Calculated properties

## one adsorbed Cu atom at an A-type step (square microfacet) of Cu(111) with an alternating Cu–Si step edge
transition-state theory on RPBE with r²SCAN+rVV10's prefactor results
remark: the same calculation in r2SCAN+rVV10 missed its lab check on barriers; the added element's arrangement is assumed
ledge-diffusion hop rate per path along the step bottom at 25 °C: 1.8e+06 s⁻¹
ledge-diffusion hop rate per path along the step bottom at 100 °C: 3.4e+07 s⁻¹
ledge-diffusion hop rate per path along the step bottom at 250 °C: 9.8e+08 s⁻¹
ledge-diffusion hop rate per path along the step bottom at 400 °C: 6.3e+09 s⁻¹

## Si(100)-(2×1), with one OH and one H on each dimer, and every OH on the same side of the row, reaction MoO2Cl2 → MoOCl2(H)* + O* (in which the surface's Si-Si bond parts, with what it took from the surface in brackets), 1.18 nm² cell, gas at 10 Pa
transition-state theory on HSE06-D3(BJ)//r²SCAN+rVV10 results
remark: r2SCAN+rVV10 missed its lab check on sticking probabilities; other bonds change too; with estimated vibrations
log10(net TOF / s⁻¹) at 150 °C, without competing reactions: -2.2
log10(net TOF / s⁻¹) at 250 °C, without competing reactions: -2.1
log10(net TOF / s⁻¹) at 350 °C, without competing reactions: -1.9
log10(net TOF / s⁻¹) at 450 °C, without competing reactions: -1.8

## breakdown of Ru(CO)<sub>2</sub>* into Ru(CO)* and CO* on an Ru(0001) surface carrying a preadsorbed O layer of 11.8 atoms per nm², surface cell area 1.02 nm²
rev-vdW-DF2 results
remark: this method puts whole depositions too far uphill
reaction energy with each species adsorbed separately: -0.17 eV

## α-silicon nitride, substitutional Ge impurity at the Si site, Wyckoff position 6c, 4-fold coordinated by N, mean distance 1.74 Å, elemental reservoirs
DFT-HSE06 results
remark: not checked against measurements
formation energy with the Fermi level at midgap: 2.58 eV
favored charge state for the Fermi level at the gap center: 0.00 e
E<sub>form</sub> at the VBM (q = 0): 2.58 eV
E<sub>form</sub> at the VBM (q = -2): 12.62 eV

## hcp Ru(0001) / L12 Al3Lu(111) junction, bottom-to-top order, 13:3 surface-cell match, maximum strain 2.3%, 16° twist between close-packed rows of successive crystals
DFT-PBEsol results
remark: the same calculation in r2SCAN missed its lab check; an idealized interface
work of adhesion between lower Ru and upper Al<sub>3</sub>Lu: 4.10 J m⁻²

## cubic diamond (carbon), substitutional H impurity, net charge -1, 2 unpaired e⁻, H relaxes away from the ideal site, 1E20 defects/cc, no scattering by free electrons or holes
HSE06 (partly with r²SCAN force constants) + T-matrix and Boltzmann transport results
remark: the same calculation in r2SCAN missed its lab check on dopants that give free carriers; leaves out scattering by the defect's spin or reorientation; from a small supercell, whose images affect the defect strongly
κ<sub>lat</sub> at 300 K with boundary scattering (L = 20 nm): 64.5 W/mK
κ<sub>lat</sub> at 300 K with boundary scattering (L = 100 nm): 179 W/mK
κ<sub>lat</sub> at 300 K with boundary scattering (L = 1000 nm): 408 W/mK

## gas-phase dissociative ionization e⁻ + Ru(Me-amd)2(CO)2 → Ru(Me-amd)(CO)2 + Me-amd⁺ (rearranged) + 2 e⁻, Me-amd: N,N'-dimethylacetamidinato
PBE0-D3(BJ)//ωB97X-D3(BJ) results
remark: not checked against measurements
thermochemical threshold E<sub>th</sub>(0 K): 11.16 eV

## bare zinc-blende ZnS(110), etch step HBr(g) → Br (on 1 Zn) + H (on 1 S) (HBr splitting its H-Br bond, starting over Zn and S), 1.22 nm² surface cell
r²SCAN+rVV10 results
remark: not checked against measurements; no saddle was found; the barrier from the intact adsorbed state is unknown
activation energy referenced to the starting configuration of the path: 0.00 eV

## clean Mo(110), tricarbonyl(cycloheptatriene)molybdenum adsorbed on a full inhibitor layer of aniline (bound by aniline → C6H6N* + ½ H2; 2.6 per nm²), 1.54 nm² supercell
transition-state theory on r²SCAN+rVV10 results
remark: not checked against measurements; with estimated vibrations
E<sub>a</sub>(molecular desorption, 250 °C) in the Arrhenius rate law: 0.63 eV
base-10 logarithm of the Arrhenius A factor for non-dissociative desorption in s⁻¹ at 250 °C: 17.9
log10 k<sub>des</sub> (k<sub>des</sub> in s⁻¹) for desorption of the intact molecule at 150 °C: 10.4
log10 k<sub>des</sub> (k<sub>des</sub> in s⁻¹) for desorption of the intact molecule at 250 °C: 11.8
log10 k<sub>des</sub> (k<sub>des</sub> in s⁻¹) for desorption of the intact molecule at 350 °C: 12.8

## w-aluminum nitride, substitutional Ge impurity at the N site, charge +2, spin 3/2, about C3v symmetry, nucleus: Al with 4 N at 1.85 to 1.94 Å and 1 Al at 2.61 Å, 4.63 Å from the atom with the most spin, mean of 3 alike
DFT-HSE06 results
remark: the isotropic part lacks core polarization
a<sub>iso</sub>(²⁷Al): 3.77 MHz
²⁷Al dipolar hyperfine coupling b (A<sub>∥</sub> = a<sub>iso</sub> + 2b): 0.76 MHz

## GaN (space group P63mc), I1 stacking fault on (0001), under 2% tensile biaxial strain in the plane, repeated every 49 Å
DFT-r2SCAN results
remark: not checked against measurements
theoretical BGN: 0.024 eV
ΔE<sub>v</sub> relative to the perfect crystal: 0.005 eV
conduction-band-edge shift with respect to the defect-free crystal, ΔE<sub>CBM</sub>: -0.019 eV

## Heusler Cu<sub>2</sub>TiAl
DFT-PBEsol results
unit cell dimension a: 5.957 Å
measured: a = 6.024 Å (diffraction)

## amorphous silicon nitride with excess silicon and 13 at.% incorporated H (SiN:H, simulated as Si<sub>52</sub>N<sub>56</sub>H<sub>16</sub>), reaction Si-N + H2O → Si-OH + H-N of one molecule with one Si-N bond, one representative bond, d(Si–N) = 1.71 Å, forming ∠Si–N–Si = 105° and 117°, attacked Si bound to 4 N, leaving N to 3 Si
PBE0-D3(BJ) on r²SCAN+rVV10 geometries results
remark: the same calculation in r2SCAN+rVV10 missed its lab check on reaction energies; the glass is a bond-switching model; other bonds change too; the attacked bond doesn't fully break
product-state energy with the free molecule plus empty glass as the zero of energy (negative = more stable): 0.18 eV

## bare TiN(100), reaction MoCl5 → MoCl4* + Cl* at a full inhibitor layer of butanethiol (bound by BuSH → C4H9S* + ½ H2; 5.6 per nm²), 1.78 nm² cell
r²SCAN+rVV10 results
remark: not checked against measurements; other bonds change too; the inhibitors move aside, over an unknown barrier; the reference layer relaxed to a lower form
energy change of reaction from isolated reactants to adsorbed products: -0.33 eV

## a free-standing (101) film of 12 cation layers cut from polar orthorhombic (Pca21) HfO2, polar axis c, with 1 × (OH⁻ added on the positive face and H⁺ added on the negative face) per 36 Å² cell
r²SCAN+rVV10 results
remark: not checked against measurements
(d_7,8 − d<sub>bulk</sub>)/d<sub>bulk</sub> for cation planes numbered from the +P face: -0.4 %
(d_8,9 − d<sub>bulk</sub>)/d<sub>bulk</sub> for cation planes numbered from the +P face: 0.6 %
(d_9,10 − d<sub>bulk</sub>)/d<sub>bulk</sub> for cation planes numbered from the +P face: -1.5 %
(d_10,11 − d<sub>bulk</sub>)/d<sub>bulk</sub> for cation planes numbered from the +P face: 5.4 %
(d_11,12 − d<sub>bulk</sub>)/d<sub>bulk</sub> for cation planes numbered from the +P face: -11.0 %

## alpha-aluminium fluoride (space group No. 167), substitutional C impurity at the Al site, under the most favourable growth conditions for the dopant, Δμ_C = 0 eV and Δμ_Al = -7.98 eV relative to the elemental phases
r²SCAN with HSE06 band edges results
remark: an unsure finite-size correction; not checked against measurements
E<sub>form</sub> at the VBM (q = -2): 20.68 eV
E<sub>form</sub> at the VBM (q = -3): 29.71 eV